Crystal  Symmetry  Case  Method  Remark  Result  expt.
Rh2 cluster adsorbed on monolayer WS2  -  not reacted with the substrate  HSE06+D3(BJ)//r2SCAN+rVV10  the same calculation in r2SCAN+rVV10 missed its lab check  energy of the heaped or upright form less the flat-lying form 1.39 eV  -
bare Ru(0001) facet  -  reaction TaCl5 → TaCl4* + Cl* (dissociative adsorption), surface supercell of 1.01 nm²  r2SCAN+rVV10  not checked against measurements  adsorption energy of the reactant before it reacts (negative values mean binding) -4.08 eV; E(product) − E(separated reactants) -4.01 eV; reaction energy for the lowest-energy site found, from separated reactants to product -4.80 eV  -
NiAs-type PtBi  -  -  r2SCAN + spin-orbit coupling  not checked against measurements  electron-phonon coupling constant λ 0.550; λtr (∥ a) 0.533; λtr,c 0.586; ωln (log-averaged phonon frequency) 7.86 meV  electron–phonon coupling constant = 0.5264 (single crystal, by McMillan's formula, McMillan relation from measured Tc and calorimetric Debye temperature)
gas-phase dissociative ionization e⁻ + CpH → C5H5 (SMILES [C]1=CCC=C1) + H⁺ + 2 e⁻  -  parent molecule: cyclopentadiene  CCSD(T)//ωB97X-D3(BJ)  -  thermochemical threshold at 0 K 18.53 eV  -
otherwise H-terminated Si0.25Ge0.75(001)-(2×1)  -  band of the Si-Si stretch of SiH3 bonded to Si (mixed with the motion of the slab's own bonds; 2 modes per cell) at the reacting site after the step Si2H6(g) → SiH3* + SiH3* (at the two atoms of one dimer (bare Si and bare Si)), simulation cell of 2.5 nm²  PBEsol  the product may have lower forms  harmonic band position averaged over modes with intensities as weights 450 cm⁻¹  -
acac_ad + H2O_ad → Hacac_ad + OH_ad on the (111) surface of Mo  -  Hacac: acetylacetone (enol), acac: acetylacetonate  harmonic transition-state theory on rev-vdW-DF2  this method missed its lab check on barriers  log10 of the forward rate constant in s⁻¹ at 200 °C, per site at unit coverages 11.2; log10 of the forward rate constant in s⁻¹ at 300 °C, per site at unit coverages 11.3; log10 of the forward rate constant in s⁻¹ at 400 °C, per site at unit coverages 11.4; log10(k_rev/s⁻¹) at 300 °C, per site at unit coverages 12.5  -
gas-phase dissociative ionization e⁻ + SnCl2(PMe3) → SnCl2 + PMe3⁺ + 2 e⁻  -  -  ωB97M-V//ωB97X-D3(BJ)  not checked against measurements  thermochemical threshold at 0 K 8.87 eV  -
aqueous conversion of [Ni(C6H8N3O2)(H2O)3]⁺ (octahedral, triplet, ligand bound by 1 amine N, 1 carboxyl O and 1 ring N, protonated at ring N) to [Ni(C6H8N3O2)(H2O)2]⁺ (square pyramidal, triplet, ligand bound by 1 amine N, 1 carboxyl O and 1 ring N, protonated at ring N)  -  balanced by liquid water; ligand, in any protonation state: L-histidinate  PBE0-D3(BJ)/SMD//B3LYP-D4 with no outer waters  not checked against measurements  standard free energy change ΔG° at 25 °C 18.7 kJ mol⁻¹  -
bond-breaking attack by aqueous F⁻ on the Si–O bond of the Al-silicate model cluster Si(OH)3–OAl(OH)2(H2O)  -  3 additional explicit water molecules, 1 M etchant, associative mechanism  PBE0-D3(BJ)/SMD//B3LYP-D4  this method missed its lab check; the change with temperature is unreliable; the metal has fewer neighbors than in many solids, so may react far more easily than its film; the metal may hold too few waters; forms with a further bridge, which can be much lower, were left out  common logarithm of the transition-state theory (TST) rate per bond per second in 1 molar etchant at 80 °C 1.8  -
halite-type AlN with scandium replacing 41.7% of the host cations  -  zero stress, one Al28Sc20N48 special quasirandom structure (SQS)  LDA  the same calculation in r2SCAN+rVV10 missed its lab check  energy difference from the wurtzite phase, E − E_wurtzite -51.7 meV per formula unit  -
pristine monoclinic ZrO2(-111)  -  surface O atom (bonded to H and 2 Zr; donating an H bond to O; 0.1 Å above the adsorbate-free surface's top heavy atom) beside reacted H2O (split into OH (on Zr) and H (on O)), coverage 0.75 × 10¹⁴ cm⁻²  r2SCAN ΔSCF on r2SCAN+rVV10 geometries  its lab check passed, but had no case like this; other products may be lower  O 1s XPS binding energy referred to the vacuum level of the surface before adsorption and calibrated to a single measured peak 536.11 eV; oxygen 1s core-electron binding energy shift (ΔCEBE) from the same level in the substrate 0.96 eV; initial-state contribution to the substrate-referenced oxygen 1s binding-energy shift -0.01 eV; final-state term of ΔEB(O 1s) relative to the substrate peak 0.97 eV  -
C  Fd-3m  As on C's site, charge +1  HSE06  from a small supercell, whose images affect the defect strongly  isotropic on-site force constant of As 58.6 eV/Å²  -